Computed values

## delafossite copper gallium oxide, element: Cu
harmonic phonons in HSE06 (as a correction to r2SCAN's) results
lowest optical phonon at Γ (negative if imaginary) by HSE06: 130 cm⁻¹
highest phonon at Γ without the LO shift by HSE06: 729 cm⁻¹
lowest phonon among the waves that double the cell (negative if imaginary) by HSE06: 51 cm⁻¹
most imaginary phonon (negative, or 0 if there is none) by HSE06: 0 cm⁻¹
top of the phonon spectrum by HSE06: 771 cm⁻¹
mean phonon frequency by HSE06: 349 cm⁻¹
experiment: highest zone-centre phonon = 729 cm⁻¹ (rhombohedral delafossite, Raman spectroscopy)

## β-VTeO4 (space group P21/c)
harmonic phonons in HSE06+D3 (with PBEsol+U's Born charges) results
lowest optical phonon at Γ (negative if imaginary) by HSE06: 60 cm⁻¹
mean phonon frequency by HSE06: 402 cm⁻¹
top of the phonon spectrum by HSE06: 1075 cm⁻¹
zero-point energy by HSE06: 74.7 meV per atom
mean frequency of O's phonons by HSE06: 464 cm⁻¹
mean force constant of O by HSE06: 265 N/m